| compound | symmetry | case | method | remark | result | lab value |
|---|---|---|---|---|---|---|
| cristobalite-type AlPO₄ | I-4 | ε_biax = -2% in the (001) plane | PBEsol | - | atomic volume 15.1 A^3/atom | unstrained AlPO4 (P3221): volume = 12.88 Å³/atom (298 K, diffraction) |
| NaLi₂BiI₆ | R3 | ε_biax = +3% in the (0001) plane | r2SCAN | - | E_strain 5.670 meV/atom; average in-plane normal stress (+ tensile, − compressive) 0.804 GPa | - |
| HfZrSnN | P-6m2 | - | LDA | - | electronic density of states near the Fermi level (within about 0.2 eV) 0.413 states/eV per atom | - |
| C₂HgN₂ | I-42d | under 1.5 GPa | HSE06+D3(BJ) | - | calculated VBM–CBM gap 6.02 eV | - |
| PoCl | C2/m | ε_biax = +2.25% in the (001) plane | LDA | doubtful: it relaxed to a cell whose proportions differ from the given one's by over 8%; without LO-TO splitting | highest-frequency Γ mode without LO–TO splitting 188 cm⁻¹ | - |
| SrAg₂Se₂ | P-3m1 | - | SCAN | - | hole effective mass m_h* harmonically averaged over directions 0.284 m_e | - |
| MgTe | Pmmn | - | PBEsol | without LO-TO splitting | highest-frequency Γ mode without LO–TO splitting 289 cm⁻¹ | - |
| Bi₃O₄I | P4/mmm | - | LDA | - | bulk elastic modulus 74 GPa | - |
| Sr2Mg2HfScAu4 | C222 | - | PET-OMat-S (machine-learned potential) | - | formation energy from the elements -0.56 eV/atom | - |
| Co2NiGe2 | R3m | at 8 GPa | r2SCAN | without LO-TO splitting | highest-frequency Γ mode without LO–TO splitting 295 cm⁻¹ | - |
| Mg₄SO₃ | Amm2 | - | HSE06 | - | effective mass of electrons 0.34 m_e | - |
| InSn₂Te₃ | P-3m1 | - | PBEsol | - | atomic volume 30.4 A^3/atom | - |
| Zr3Ti3Ge2Si | P-62m | - | r2SCAN | - | atomic volume 17.9 A^3/atom | - |
| rock-salt SrO | Fm-3m | uniaxially strained by -0.5% along [110] | SG4 | - | atomic volume 16.9 A^3/atom | unstrained SrO (Fm-3m): volume = 17.18 Å³/atom (diffraction) |
| Mg₂Zn₂Se₃Te | C2 | - | PBEsol | - | formation energy from the elements -0.84 eV/atom | - |
| Mg₂SiGeP₃Bi | P1 | - | PET-OMat-S (machine-learned potential) | - | atomic volume 24.4 A^3/atom | - |
| YAlN₂ | P3m1 | +3% axial strain along [1-100] at fixed cross-section | LDA | - | E_strain 7.698 meV/atom; uniaxial tensile stress (negative in compression) 5.775 GPa | - |
| Ba4Ga4Al3Si | I-42m | - | vdW-DF2 | doubtful: it includes the strain energy of another functional's geometry | formation energy from the elements -0.36 eV/atom | - |
| HgZn₂S₃ | Imm2 | - | PBEsol | - | a-axis length 3.878 Å; b lattice parameter 11.70 Å; unit-cell parameter c 5.556 Å; ρ 5.634 g cm⁻³; average nearest-neighbor distance 2.352 Å | - |
| Cd₂Pb₂SeS₃ | C2 | in the unit cell of Cd₂Hg₂SeS₃ | HSE06 | without LO-TO splitting | highest-frequency Γ mode without LO–TO splitting 343 cm⁻¹ | - |
| ZrTaNb₂N₄ | P4mm | - | OFR2 | - | formation energy from the elements -1.37 eV/atom | - |
| LaRh2B2O | I4/mmm | +4.5% shear strain between [110] and [001] | r2SCAN | - | average nearest-neighbor distance 1.946 Å; minimum first-shell coordination distance d_min of O 1.538 Å; longest O bond length in the first coordination shell 1.538 Å | - |
| TiNiPd₂ | P4/mmm | under 3 GPa | r²SCAN+rVV10 | - | atomic volume 13.3 A^3/atom | - |
| PtAs₂ | Pa-3 | - | rSCAN | - | calculated VBM–CBM gap 0.32 eV | band gap = 0.5 eV (ceramic, thermal gap, approximate, resistivity vs temperature) |